{"formula": "Ta2MoO6", "sg": "C2/m, No. 12", "xc": "r²SCAN+U", "largest atomic magnetic moment [μB]": 2.40, "saturation magnetic polarisation J_s [T]": 0.00, "energy of the lowest non-ferromagnetic order relative to the ferromagnetic state [meV per magnetic atom]": -2.1}
{"formula": "TiAl", "sg": "C2/m, No. 12", "xc": "DFT (r2SCAN)", "remark": "the magnetic order is undecided", "largest atomic magnetic moment [μB]": 0.47, "saturation magnetic polarisation J_s [T]": 0.00, "Fermi-level spin polarization magnitude [%]": 0.00, "energy of the lowest non-ferromagnetic order relative to the ferromagnetic state [meV per magnetic atom]": -1}
{"formula": "ScMg2", "sg": "P-3m1, No. 164", "xc": "DFT (r2SCAN)", "remark": "the magnetic order is undecided", "largest atomic magnetic moment [μB]": 0.35, "saturation magnetic polarisation J_s [T]": 0.09, "Fermi-level spin polarization magnitude [%]": 8, "energy of the lowest non-ferromagnetic order relative to the ferromagnetic state [meV per magnetic atom]": 2}
{"formula": "Co4Ni5Zn", "sg": "Cmmm", "xc": "DFT (r2SCAN)", "largest atomic magnetic moment [μB]": 2.00, "saturation magnetic polarisation J_s [T]": 1.10, "Fermi-level spin polarization magnitude [%]": 53, "energy of the lowest non-ferromagnetic order relative to the ferromagnetic state [meV per magnetic atom]": 14.3}
{"formula": "ScTiCo2Si2", "sg": "P21/m, No. 11", "xc": "DFT (r2SCAN)", "largest atomic magnetic moment [μB]": 0.91, "saturation magnetic polarisation J_s [T]": 0.01, "Fermi-level spin polarization magnitude [%]": 10}
{"formula": "Ba39TcBi16O16", "sg": "I4/mmm, No. 139", "xc": "r²SCAN+rVV10", "largest atomic magnetic moment [μB]": 2.42, "saturation magnetic polarisation J_s [T]": 0.00, "energy of the lowest non-ferromagnetic order relative to the ferromagnetic state [meV per magnetic atom]": -15}
{"formula": "V6ReFe", "sg": "I4/mmm, No. 139", "xc": "DFT (r2SCAN)", "largest atomic magnetic moment [μB]": 2.00, "saturation magnetic polarisation J_s [T]": 0.00, "Fermi-level spin polarization magnitude [%]": 0.00, "energy of the lowest non-ferromagnetic order relative to the ferromagnetic state [meV per magnetic atom]": -14}
{"formula": "Nb2S3", "sg": "Pc, No. 7", "xc": "DFT (r2SCAN)", "largest atomic magnetic moment [μB]": 0.55, "saturation magnetic polarisation J_s [T]": 0.00, "Fermi-level spin polarization magnitude [%]": 0.00, "energy of the lowest non-ferromagnetic order relative to the ferromagnetic state [meV per magnetic atom]": -13}
{"formula": "Sc3Zr6C8", "sg": "P1, No. 1", "xc": "DFT (r2SCAN)", "largest atomic magnetic moment [μB]": 0.04, "saturation magnetic polarisation J_s [T]": 0.05, "Fermi-level spin polarization magnitude [%]": 34}
{"formula": "KNa11Rh6F36", "sg": "P321, No. 150", "xc": "hybrid DFT (HSE06)", "remark": "the magnetic order is undecided", "largest atomic magnetic moment [μB]": 0.61, "saturation magnetic polarisation J_s [T]": 0.00, "energy of the lowest non-ferromagnetic order relative to the ferromagnetic state [meV per magnetic atom]": -1}
{"formula": "CsBa3I6", "sg": "P21/m, No. 11", "xc": "r²SCAN+rVV10", "largest atomic magnetic moment [μB]": 0.10, "saturation magnetic polarisation J_s [T]": 0.00}
{"formula": "Fe2AlB2", "sg": "Cmmm, No. 65", "xc": "DFT (r2SCAN)", "largest atomic magnetic moment [μB]": 1.56, "saturation magnetic polarisation J_s [T]": 0.77, "Fermi-level spin polarization magnitude [%]": 77, "energy of the lowest non-ferromagnetic order relative to the ferromagnetic state [meV per magnetic atom]": 14.7, "measured": "ordered moment 1 μB (orthorhombic AlFe2B2 type, powder, for Fe, magnetometry), saturation moment per atom 0.5 μB (orthorhombic AlFe2B2 type, powder, SQUID magnetometry)"}